DFT results

formula; space group; system; observed; functional; mean atomic volume [Å³ per atom]
hcp Al; P63/mmc; uniaxially strained by -0.8% along [0001]; unstrained Al (Fm-3m): volume 16.60 Å³/atom (diffraction); SevenNet-0 (machine-learned potential); 16.4
BaZrP2O8; P-3m1; -; -; HSE; 15.2